First-principles data

| Compound | Space group | Case | Method | Result | measured |
|---|---|---|---|---|---|
| YbP | Fm-3m | - | optB86b-vdW | ΔE$_{f}$ -1.27 eV per atom | - |
| pyrite-type osmium diselenide | - | - | vdW-DF-cx | lattice parameter along the a axis 5.964 angstrom | a = 5.945 Å (pyrite type) |
| α-sodium tetraborate | P$\bar{1}$, No. 2 | - | revPBE+D3 | lattice parameter along the a axis 6.571 angstrom; unit-cell edge length b 8.585 angstrom; cell parameter along the c axis 10.545 angstrom; α 93.37 degrees; ∠(a, c) 94.93 degrees; unit cell angle ∠(a, b) 90.69 degrees | - |
| orthorhombic germanium monosulfide | - | using the r2SCAN-rVV10 relaxed structure | QSGW with the vertex | theoretical E$_{g}$ (direct) 1.97 eV | smallest direct gap 1.6 eV (single crystal, room-temperature absorption) |